First-principles data

DFT-PBEsol run on Ga3P2As (space group C222) finished: volume = 21.4 Å3/atom
DFT (LDA) run on ZrW2TiSi4 (space group Pmm2, No. 25), +0.5% biaxial strain in the (100) plane finished: longest Zr–X distance (X = first-shell neighbor) = 2.975 Å, lattice strain perpendicular to the (100) planes = -0.443 %
DFT-PBE run on GeSi2O6 (space group C222, No. 21) finished: electron band mass = 0.54 mₑ
WC run on RhCo2 (space group C2/m, No. 12) finished: density of states within about 0.2 eV of the Fermi energy = 1.411 states/eV per atom, DOS spin polarization near EF = -37.87 %, maximum local spin moment = 1.853 μ_B
DFT (LDA) run on ordered Si0.5Ge0.5 (space group Cm, No. 8), +0.8% uniaxial strain along [010] finished: harmonic mean of the directional hole effective masses = 0.119 mₑ
DFT-PBE run on Fe2Pt3Ni3 (space group Cmmm, No. 65), -3% uniaxial strain along [010] finished: density of states within about 0.2 eV of the Fermi energy = 0.842 states/eV per atom, DOS spin polarization near EF = -55.26 %, maximum local spin moment = 3.099 μ_B, strain energy = 6.919 meV atom⁻¹, applied uniaxial stress (σ > 0 for tension) = -5.370 GPa
PET-OMAD-S (machine-learned potential) run on Ta3Si5C8 (space group P-4) finished: C44 = 96.37 GPa, Poisson's ratio (Voigt–Reuss–Hill average) = 0.316, polycrystalline P-wave velocity = 6.729 km s⁻¹, transverse elastic wave velocity in the polycrystal = 3.490 km s⁻¹, elastic-constant Debye temperature TD = 511.4 K
TPSS run on Zr4Nb2C3N3 (space group P-3m1, No. 164), P-3m1 order with 17% unlike pairs (remark: doubtful: it includes the strain energy of another functional's geometry) finished: E_f = -1.25 eV atom⁻¹
MACE-MPA-0 (machine-learned potential) run on WTiCAl (space group R3m, No. 160) finished: volume = 13.7 Å3/atom
DFT-r2SCAN run on VW3 (space group Cmmm, No. 65) finished: longest W–X distance (X = first-shell neighbor) = 3.166 Å
DFT (LDA) run on MnC2O6 (space group P21/c) finished: maximum local spin moment = 2.773 μ_B
DFT-PBEsol run on RbKPtI6 (space group F-43m) finished: calculated Eg^dir = 0.232 eV
GW (G0W0 from PBE) run on YInAlN3 (space group P3m1, No. 156), -1% biaxial strain in the (0001) plane finished: calculated Eg^dir = 2.629 eV
DFT-PBEsol run on InBPAs (space group R3m, No. 160) finished: lowest ω_opt(Γ) (< 0 if imaginary) = 66.65 cm-1
PW91 run on rhombohedral Bi (space group R-3m, No. 166) finished: volume = 36.7 Å3/atom [observed: volume = 35.38 Å³/atom (diffraction)]
DFT (LDA) run on ZnSnSSe (space group P3m1, No. 156) finished: elastic-constant Debye temperature TD = 229.4 K